compound  space group  case  theory  V/N [Å³/atom]  experiment
KNiO<sub>6</sub>I  P312, #149  uniaxial strain ε = -1.2% along [0001]  DFT (LDA)  13.7  -
ordered Ta<sub>0.5</sub>Nb<sub>0.5</sub>N  Pmma, #51  -  DFT-r2SCAN  10.6  -
Ga<sub>8</sub>P<sub>2</sub>As<sub>4</sub>BiSb  I-42m, #121  -  DFT-PBEsol  23.7  -
TiNb<sub>2</sub>AlC<sub>3</sub>  R3m, #160  -  PET-OMat-S (machine-learned potential)  12.1  -
C4Cl3CoO4Si  R3  -1.5% uniaxial strain along [11-20]  HSE06+D3  19.9  -
CuFeBi  P4/nmm, #129  -  PET-OMat-S (machine-learned potential)  17.8  -
Sn<sub>5</sub>Zn<sub>2</sub>Se<sub>3</sub>Te<sub>4</sub>  Imm2, #44  -  DFT-PBEsol  26.7  -
MgPdAu<sub>6</sub>  I4/mmm, #139  (001) biaxial strain, ε = -2.4%  PET-OMat-S (machine-learned potential)  17.3  -
CaMg<sub>3</sub>Ge<sub>8</sub>O<sub>20</sub>  Pm, #6  -  MACE-MPA-0 (machine-learned potential)  10.7  -
NiCu<sub>6</sub>  Fmmm, #69  -  DFT-r2SCAN  11.3  -
phosphorus(V) chloride (PCl<sub>5</sub>)  P2<sub>1</sub>/c, #14  -  HSE06+D3  30.6  -
CBrN  Pmmn, #59  -  r2SCAN+D3(BJ)  21.8  -
SrPdTe  I4<sub>1</sub>md, #109  -  PET-OMat-S (machine-learned potential)  27.7  -
AlB<sub>4</sub>Sb<sub>5</sub>  Imm2, #44  -  MACE-MPA-0 (machine-learned potential)  20.3  -
LaCuSO  R3m  -  SOGGA11-X  23.3  LaCuSO (P4/nmm): volume = 17.00 Å³/atom (diffraction)
C8H8O2Te2  P-1  +1% biaxial strain in the (001) plane  rVV10  11.7  -
Fe<sub>3</sub>Si<sub>2</sub>  R-3m, #166  (0001) biaxial strain, ε = -0.75%  DFT-PBEsol  12.0  -
Na<sub>2</sub>Se<sub>5</sub>  C2/m, #12  -  DFT-HSE06  25.3  -
PtCu  C2, #5  (100) biaxial strain, ε = -2.4%  PET-OMat-S (machine-learned potential)  13.5  -
rutile MgF2  P42/mnm  -3% biaxial strain in the (001) plane  r2SCAN+D3(BJ)  10.2  unstrained MgF2 (P42/mnm): volume = 10.73 Å³/atom (diffraction)
Ti<sub>3</sub>Co<sub>2</sub>Al<sub>3</sub>  P-62m, #189  -  DFT-PBEsol  14.3  -
trilithium tantalate (Li<sub>3</sub>TaO<sub>4</sub>)  Pmn2<sub>1</sub>, #31  2.5 GPa  DFT-r2SCAN  10.2  Li3TaO4 (C2/c) at ambient pressure: volume = 9.43 Å³/atom (293 K, diffraction)
zirconium disulphide (ZrS<sub>2</sub>)  R-3m, #166  -  rev-vdW-DF2  22.7  -
Au<sub>5</sub>In  P2/m, #10  -  DFT-HSE06  18.1  -
BaCu2S2  I4/mmm  -  DFT-PBEsol  18.3  BaCu2S2 (Pnma): volume = 19.51 Å³/atom (diffraction)
ordered K<sub>2</sub>PtTe<sub>1.5</sub>Se<sub>0.5</sub>  Cm, #8  -  DFT-r2SCAN  31.4  -
CdSnO<sub>2</sub>  Pmm2, #25  8 GPa  rVV10  15.6  -
Cu2SnS2Te  Imm2  -  DFT-PBEsol  22.0  -
Pd3Bi2Se2  C2/m  +0.75% uniaxial strain along [001]  DFT-PBEsol  21.4  -
Tl2NaSbO4  I-4  -  GAM  21.3  -
manganese distannide (MnSn<sub>2</sub>)  I4/mcm, #140  uniaxial strain ε = +2.4% along [001]  SevenNet-l3i5 (machine-learned potential)  20.1  unstrained MnSn2 (I4/mcm): volume = 20.13 Å³/atom (diffraction)
zinc metavanadate (ZnV<sub>2</sub>O<sub>6</sub>)  C2, #5  uniaxial strain ε = -1% along [100]  DFT-PBEsol  13.0  unstrained ZnV2O6 (C2): volume = 11.07 Å³/atom (diffraction)